Calculated properties

We ran DFT-HSE06 on La$_{2}$GaAlO$_{6}$ [R$\bar{3}$, #148] and found that its calculated least direct gap is 5.84 eV.

When Ni$_{2}$In$_{2}$O$_{7}$ [Fd$\bar{3}$m, #227] is calculated with DFT-HSE06, the calculated least direct gap is 2.55 eV.

We ran DFT-HSE06 on TlLa3O6 [Ia-3] and found that its calculated least direct gap is 2.50 eV and its calculated band gap with spin-orbit coupling is 2.32 eV.

In the lab, BaAg2SiS4 (I-42m) shows a smallest direct gap of 2.7 eV (powder, diffuse reflectance) and a band gap of 2.32 eV (powder, diffuse reflectance). When BaAg$_{2}$SiS$_{4}$ [I$\bar{4}$2m, #121] is calculated with DFT-HSE06, the calculated least direct gap is 2.63 eV, the calculated band gap with spin-orbit coupling is 2.05 eV, the density is 4.55 g/cm³ and the energy above competing phases is -34 meV/atom.